Calculated properties

Within PET-OMat-S (machine-learned potential), C15 HfW2 is found to have a mean atomic volume of 18.4 Å³/atom. Experiment gives it a volume of 18.23 Å³/atom (diffraction).
monoclinic RuPtNi2Al8 intermetallic (C2) (+3.38% shear strain between [010] and [100]) was studied in PBEsol, where its density of states N(E) averaged over approximately EF ± 0.4 eV equals 0.453 states/eV per atom.
Within PBEsol, wurtzite ZnTe is found to have a C33 of 101.8 GPa and a C44 of 19.69 GPa.
AgCu3Co2Sb2 (R3m) was studied in MACE-MPA-0 (machine-learned potential), where its mean atomic volume equals 16.1 Å³/atom.
triclinic LiHFePO5 (P-1) (spins ferromagnetic) was studied in PBE, where its mean atomic volume equals 10.1 Å³/atom. Experiment gives LiHFePO5 (P-1) a volume of 9.71 Å³/atom (293 K, diffraction).
Within Stillinger-Weber (force field), a nanosheet of ordered W0.5Mo0.5Se2 (+3% biaxial strain in its plane) is found to have an elastic strain energy of 24.43 meV per atom and a mean in-plane 2D stress (positive = tensile) of 3.867 N/m.
A nanosheet of CdSeMoO6 (+1.5% biaxial strain in its plane) was studied in HSE06@PBE, where its ionization potential equals 9.64 eV.
Within PBE, ZrO2 (P42/nmc) is found to have a theoretical bandgap energy of 4.03 eV. Experiment gives it a band gap of 5.8 eV (tetragonal).